Computed values

Q: What does TASK give for MgSiS3 (C2/c, No. 15)?
A: The CBM effective mass is 0.45 m0.

Q: What does r2SCAN give for Cd5SSeTe3 (Cm) (+4.5% biaxial strain in the (001) plane, other dimensions held) (remark: doubtful: two programs disagree under PBEsol)?
A: The total energy per atom referenced to zero strain is 33.84 meV per atom.

Task: estimate the vdW-DF2 result for Zn4P (Pm-3m).
Answer: electronic density of states near the Fermi level (within about 0.2 eV) 0.510 states/eV per atom, C11 7.37 GPa, C12 14.24 GPa and C44 -1.97 GPa

Task: estimate the PET-OMAD-S (machine-learned potential) result for MgZnSiAl2 (I4mm, No. 107).
Answer: Hill shear modulus 18.05 GPa, E_VRH 49.73 GPa, C11 83.72 GPa, C12 59.33 GPa, C13 48.87 GPa and C33 139.0 GPa

Task: estimate the rVV10 result for CTe2 (Pbcn, No. 60) ((001)-plane biaxial strain: -2.4%) (remark: doubtful: the gap is so narrow that the bands may be inverted).
Answer: hole eff. mass (directional harmonic avg.) 0.224 m0

Task: estimate the PET-OMat-S (machine-learned potential) result for ordered In0.6Al0.4As (C2/m, No. 12) (remark: without LO-TO splitting).
Answer: ω_max(Γ) 212 cm^-1

Task: estimate the PBEsol result for CdZn7S7Se (P3m1).
Answer: hole eff. mass (directional harmonic avg.) 0.428 m0 and 50th-percentile optical transition energy 5.900 eV

Q: What does PBEsol+DMFT give for ordered VZrSe3.5Te0.5 (Pm, No. 6)?
A: The largest paramagnetic-state d-shell local moment at long times is 1.306 μB, the largest instantaneous d-electron local moment is 2.108 μB and the quasiparticle mass enhancement factor m*/mb is 2.039.

Q: What does CHGNet 0.3.0 (machine-learned potential) give for AgCO3 (R-3c, No. 167) ((0001) in-plane biaxial strain of +3%, no out-of-plane cell relaxation)?
A: The total energy per atom referenced to zero strain is 8.746 meV per atom and the average of the two in-plane principal stresses (tension taken as positive) is 3.677 GPa.

Q: What does r2SCAN give for Cd2AgSc (Fm-3m, No. 225)?
A: The ΔHf is -0.21 eV atom⁻¹.

Q: What does r2SCAN give for Sb7AlN4P4 (P3m1, No. 156)?
A: The ΔHf is 0.27 eV atom⁻¹.

Q: What does r2SCAN+rVV10 give for C10HgMn2O10 (P-1, No. 2) (pressurized to 1.5 GPa)?
A: The cell parameter a is 5.903 Å, the lattice constant b is 5.954 Å, the c-axis length is 9.022 Å, the density ρ is 3.139 g/cc, the ⟨dNN⟩ is 1.265 Å and the min. O–1NN distance is 1.144 Å.
As measured, C10HgMn2O10 (P-1) has a = 6.325 Å (single crystal, single-crystal X-ray diffraction, on the paper's own axes).